First-principles data

Q: What does SevenNet-l3i5 (machine-learned potential) give for Li2TaNbO6 in R-3 ((0001)-plane biaxial strain: +2%)?
A: The energy relative to the unstrained cell is 6.023 meV/atom and the mean in-plane stress, positive in tension is 4.266 GPa.

In experiments on BAs (F-43m), the volume is 13.63 Å³/atom (diffraction).
Q: What does GFN1-xTB (tight binding) give for BAs in P63/mmc?
A: The volume is 17.1 Å³/atom.

Q: What does PET-MAD-S 1.6 (machine-learned potential) give for β-TaNO in P21/c (-3% biaxial strain in the (001) plane)?
A: The energy relative to the unstrained cell is 36.62 meV/atom and the mean in-plane stress, positive in tension is -18.88 GPa.

Task: estimate the TPSS result for GeSi3 in P3m1.
Answer: volume 20.6 Å³/atom

Task: estimate the r²SCAN result for Ba2PbSnO6 in P4/mmm (remark: doubtful: it includes the strain energy of another functional's geometry).
Answer: formation energy -2.21 eV/atom

Q: What does r²SCAN give for a sheet of Mo2S3Te?
A: The ionization potential is 5.60 eV.

Q: What does rigid-ion Morse (force field) give for MgZnO2 in P3m1 (-1% strain applied along the [0001] axis)?
A: The lowest optical phonon at the zone centre (negative if imaginary) is 140.0 cm⁻¹.

Task: estimate the PBEsol result for cubic perovskite potassium magnesium hydride (+1.5% biaxial strain parallel to (001), zero out-of-plane strain).
Answer: energy relative to the unstrained cell 1.056 meV/atom and mean in-plane stress, positive in tension 1.289 GPa

Q: What does GFN1-xTB (tight binding) give for HfTi7N8 in P2/m (-1.5% biaxial strain parallel to (100), zero out-of-plane strain)?
A: The energy relative to the unstrained cell is 6.161 meV/atom and the mean in-plane stress, positive in tension is -8.562 GPa.

Q: What does MACE-MPA-0 (machine-learned potential) give for GeNi3Si4 in R3?
A: The formation energy is -0.03 eV/atom.

Q: What does SCAN give for B27 titanium monosilicide?
A: The density of states within about 0.4 eV of the Fermi level is 0.345 states/eV per atom.

Task: estimate the PBEsol result for SnSiO3 in Pm-3m.
Answer: electron effective mass 0.32 m_e

Experimentally, ZrO2 (monoclinic, P21/c) has a smallest direct gap of 5.3 eV (electron energy loss spectroscopy).
Task: estimate the PBEsol result for ZrO2 in Pca21.
Answer: computed smallest direct gap 3.907 eV

Task: estimate the r²SCAN result for W4S7Se in Pm (-1% strain applied along the [010] axis).
Answer: computed band gap 0.98 eV

Q: What does PBE give for CSi3 in R3m (remark: without LO-TO splitting)?
A: The highest zone-center phonon is 704 cm-1.

Q: What does PBE+U give for NiRh2F8 in P21/c?
A: The lattice constant a is 5.770 Å, the lattice constant b is 4.355 Å, the lattice constant c is 11.55 Å and the β of the conventional cell is 108.0 °.

Q: What does PBEsol give for Pb3Ga8 in Immm?
A: The formation energy is 0.04 eV/atom.

Q: What does LDA give for Ba3Au2 in R-3 ((0001)-plane biaxial strain: +1%)?
A: The density of states within about 0.4 eV of the Fermi level is 0.840 states/eV per atom.

Experimentally, CuCl2 (C2/m) has a formation enthalpy of -220.1 kJ/mol (298 K).
Task: estimate the PBE+D3(BJ) result for tolbachite (copper(II) chloride).
Answer: formation energy -0.55 eV/atom

Q: What does SevenNet-0 (machine-learned potential) give for GeSi2O6 in C222?
A: The volume is 14.9 Å³/atom.

Task: estimate the WC result for LiSbS2 in P3m1.
Answer: volume 24.7 Å³/atom

Q: What does PBEsol give for BaSrHf2O6 in P4/mmm ((110)-plane biaxial strain: -1.5%)?
A: The volume is 13.8 Å³/atom.

Q: What does PBE give for MoWO6 in P4mm (-3.6% strain applied along the [110] axis) (remark: doubtful: the cells may differ in a second way, such as a distortion that only some of them made, so their differences needn't come from the stated change)?
A: The electron effective mass is 0.38 m_e.

Task: estimate the PBEsol result for LiSi2N3 in Cmc21.
Answer: computed smallest direct gap 5.499 eV

Experimentally, unstrained CaNb2O6 (Pbcn) has a volume of 12.41 Å³/atom (diffraction).
Task: estimate the PBEsol result for calcium metaniobate (CaNb2O6) in P42/mnm ((001)-plane biaxial strain: -2.4%).
Answer: volume 12.1 Å³/atom

Q: What does LDA give for Mg2ZrGeO6 in R3?
A: The electron effective mass is 0.61 m_e.

Q: What does SevenNet-0 (machine-learned potential) give for InAlMgO4 in R3m?
A: The elastic constant C44 is 60.24 GPa, the Poisson's ratio (Hill average) is 0.331, the longitudinal speed of sound in a polycrystal is 6.978 km/s, the transverse speed of sound in a polycrystal is 3.507 km/s and the elastic Debye temperature is 518.0 K.

Q: What does r²SCAN give for HfZr3N4 in C2/m (+2.4% strain applied along the [100] axis)?
A: The density of states within about 0.4 eV of the Fermi level is 0.310 states/eV per atom.

Q: What does PBEsol give for NbTa2CN2 in P-6m2?
A: The formation energy is -1.03 eV/atom.

In the lab, unstrained SnS2 (CdI2 type, P-3m1) shows a band gap of 2.21 eV (indirect, optical absorption).
Q: What does GW (G0W0 from PBE) give for 2H-SnS2 in P-3m1 (+5.4% shear strain between [1-100] and [0001])?
A: The computed band gap is 1.92 eV.

Task: estimate the revTPSS result for Ti2Co2GeSi in Pmn21.
Answer: density of states within about 0.4 eV of the Fermi level 0.779 states/eV per atom

Task: estimate the PBE result for Hf3W3Si2C4 in P3m1.
Answer: density of states within about 0.4 eV of the Fermi level 0.443 states/eV per atom